Compound; Symmetry; System; Method; Remark; Result; expt.
LaMg3Sb3; P63/mmc; -; HSEsol; without LO-TO splitting; top optical phonon 313 cm⁻¹; -
tetragonal Tm3As2S3(112) surface; I4/mmm, tetragonal; -; r2SCAN+rVV10; -; surface energy 0.92 J/m²; -
Ba2YNbO6; I4/m; -; HSE06; -; calculated band gap 4.60 eV; Ba2YNbO6 (Fm-3m): band gap 3.8 eV (powder, diffuse reflectance)
Ba2Pd; P42/mnm; -; r2SCAN; -; "shear modulus 9 GPa; Young's modulus 23 GPa"; -
Zn3GaSbTe3; Pmm2; -; r2SCAN+rVV10; -; "shear modulus 27 GPa; Young's modulus 69 GPa"; -
HgSe; C2/c; -; r2SCAN+D4; -; energy of formation -0.23 eV per atom; HgSe (F-43m): formation enthalpy -46 kJ/mol (298 K, thermochemical tables)
monoclinic Rb7Th2Se9; P2/m, monoclinic; -; r2SCAN; -; "calculated least direct gap 1.11 eV; calculated band gap with spin-orbit coupling 1.06 eV"; -
orthorhombic TaTcSi; Ima2, orthorhombic; -; r2SCAN; -; net moment 0.00 μB per atom; -
hexagonal GeS; P63mc, hexagonal; -; HSEsol, of the electrons alone, at long wavelengths; -; "birefringence 0.868; refractive index 2.349"; GeS (Pnma): refractive index 3.48 (at 589 nm)
NiAs-type BeTe(11-20) surface; -; -; r2SCAN; -; work function 5.89 eV; -
trigonal GeW18O38; P3, trigonal; -; r2SCAN+U; -; "shear modulus 137 GPa; Young's modulus 343 GPa"; -
cubic Ca3Hg3Sb4; I-43d, cubic; temperature: 300, bands: hse06, doping: 19; Boltzmann transport at a constant relaxation time (r2SCAN's bands fitted to HSE06's, with spin-orbit coupling); -; "Seebeck coefficient with 10¹⁹ holes per cm³ at 300 K from the bands alone 322 μV/K; conductivity mass with 10¹⁹ holes per cm³ at 300 K 0.54 mₑ; complexity factor with 10¹⁹ holes per cm³ at 300 K 3.4; peak power factor with holes at 300 K for 10 fs 9.2 μW/(cm K²); peak power factor with holes at 300 K for 10 fs along the best axis 9.2 μW/(cm K²); ratio of the best axis's peak power factor with holes at 300 K to the worst axis's at that doping 1.0"; -